Simulation summary

At the r2SCAN+rVV10 level, cubic Ba2HgTaO6 (#225) shows a spin polarisation of the current, negative for the minority spin of 0.00 %, a root-mean-square Fermi velocity of 4.72 10⁵ m/s, a lowest plasma frequency of any direction of 3.37 eV, a resistivity times mean free path of 20.6 10⁻¹⁶ Ω m², a resistivity times mean free path, along the best axis of 20.6 10⁻¹⁶ Ω m² and a resistivity times mean free path, along the worst axis of 20.6 10⁻¹⁶ Ω m². According to PBEsol+U+V (U and V by linear response), MgOs2O6 (P42/mnm) (element: Os) has a largest moment of an atom by PBEsol+U+V of 1.21 μB. At the r²SCAN level, trigonal Ba2SrC6F5 (#156) shows a width of the clear window above the lowest plasmon of 1.61 eV, a width of the hyperbolic range of photon energy of 1.85 eV, a chroma C* of 72, a lightness L* of 56, a redness a* of 40 and a yellowness b* of 60. According to optB86b-vdW, rhombohedral Ge3Se4 (#166) has an energy of formation of -0.2 eV per atom. According to HSE06, tetragonal Rb2CdZn2Sn2Sb6 (#121) has a calculated band gap of 0.8 eV. At the HSE06 level, OF2 (Imm2) shows a calculated least direct gap of 5.03 eV. According to HSE06 with spin-orbit coupling, BeZnSnGeAs4 (I-4) has a density-of-states mass of the n side's electrons of 0.57 mₑ and a calculated excess of its least direct gap over that gap of 0.04 eV. According to G₀W₀@r2SCAN, hexagonal Hf3Al3C5 (#194) has a lifetime of electrons at 2 eV by G0W0 of 14.3 fs, an inelastic mean free path of electrons at 2 eV by G0W0 of 7.9 nm and an inelastic mean free path of electrons at 5 eV by G0W0 of 1.4 nm. According to r2SCAN+rVV10, cubic SiCF8(100) (#215) has a surface energy of 0.1 J/m². At the HSE06 level, monoclinic (OF2)(CF4) (#8) shows a calculated band gap of 6.2 eV. At the r²SCAN level, TeSe2 (P-1) shows a density of 5.22 g/cm³, an energy above competing phases of 23 meV/atom and a cohesive energy of 2.43 eV/atom. In experiments on GeTe (R3m), the thermal conductivity is 1.75 W/(m K) (polycrystal, 295 K, less the electrons' part, laser flash). At the Boltzmann equation in PET-MAD, on a structure that the potential relaxed and DFT didn't level, α-GeTe (temperature: 300) shows a mean lattice thermal conductivity at 300 K by the Boltzmann equation in a learned potential of 4.20 W/(m K), a lattice thermal conductivity in its best direction at 300 K by the Boltzmann equation in a learned potential of 4.96 W/(m K), a lattice thermal conductivity in its worst direction at 300 K by the Boltzmann equation in a learned potential of 2.69 W/(m K), a ratio of the best direction's lattice thermal conductivity to the worst's at 300 K by the Boltzmann equation in a learned potential of 1.84, a mean lattice thermal conductivity with one isotope of each element at 300 K by the Boltzmann equation in a learned potential of 4.33 W/(m K) and a mean width of the phonons, as a share of their frequency, at 300 K by the Boltzmann equation in a learned potential of 1.40 %.